PBEsol run on indium (In) (I4/mmm) finished: atomic volume = 25.3 A^3/atom [experimental value: volume = 26.02 Å³/atom (diffraction)]
MACE-MPA-0 (machine-learned potential) run on YAl3N4 (Cmmm) finished: atomic volume = 10.1 A^3/atom
CHGNet 0.3.0 (machine-learned potential) run on spinel cadmium indate, ε_[110] = +1%, uniaxial finished: atomic volume = 14.5 A^3/atom [experimental value: unstrained CdIn2O4 (Fd-3m): volume = 13.75 Å³/atom (diffraction)]
SevenNet-l3i5 (machine-learned potential) run on Ag2In (P63/mmc) finished: atomic volume = 19.9 A^3/atom